DFT results

DFT (r2SCAN) predicts that MnNaGeF7 (Pnn2) has a volume of 12.7 Å³ per atom.
RPBE gives B2 ScCu (Pm-3m) (compare: mixture) a volume in RPBE of 17.91 Å³ per atom and a formation energy in RPBE of -0.279 eV per atom. When it is measured, the volume is 17.26 Å³/atom (diffraction).
DFT (r2SCAN) predicts that Co2GdS (P4mm) has a volume of 16.4 Å³ per atom.
hybrid DFT (HSE06) predicts that Ba2CuAlS4 (Fddd) has a net magnetic moment of 0.00 μB per atom.
DFT (r2SCAN) predicts that Rb2SbCl6 (C2/m) has a density of 3.13 g/cm³, an energy above competing phases of 14 meV/atom and a cohesive energy of 2.88 eV/atom.
hybrid DFT (HSE06) predicts that GeH2Br2 (C2/c) has a calculated least direct gap of 5.21 eV.
DFT (r2SCAN) gives a Li interstitial (Li_{i}) in Cu3LiSi (Cmcm) a binding energy of one added Li atom of -1.18 eV, a voltage for one added Li atom of -1.18 V, a volume that one added Li atom takes up of 19.9 Å³ and a change of the cell's net moment with one Li atom added of 0.00 μB.
DFT-PBE predicts that Pt3LaB (P4mm) has a volume of 17.0 Å³ per atom.
the learned potential PET-OMATPES, at its own relaxed structure and not DFT's predicts that Eu2HfO4 (P21/c) has a volume, as a learned potential alone relaxes it of 14.86 Å³ per atom, a formation energy, as a learned potential alone relaxes it of -3.466 eV per atom and an energy above rivals, as a learned potential alone relaxes it of 38 meV per atom.
DFT (r2SCAN) gives Zn3PdIrNa (P-6m2) a net magnetic moment of 0.00 μB per atom.
DFT-PBE predicts that Ni2BaS2 (I4/mmm) has a density of 5.85 g/cm³, an energy above competing phases of 149 meV/atom, a cohesive energy of 4.39 eV/atom and a states at Fermi level of 1.03 per eV per atom.
DFT (r2SCAN) predicts that TaUCsS6 (Cmme) has a density of 3.57 g/cm³, an energy above competing phases of 257 meV/atom and a cohesive energy of 4.68 eV/atom.
r2SCAN+U predicts that CaMn(BO3)2 (R-3) has a volume of 10.0 Å³ per atom.
DFT (r2SCAN) predicts that iseite (Mo3Mn2O8) has a formation energy of -2.10 eV per atom.
DFT (r2SCAN) predicts that Co2LuGe2 (I4/mmm) has a formation energy of -0.50 eV per atom.
r2SCAN+U predicts that Cr2MoO6 (P21212) has a density of 5.34 g/cm³.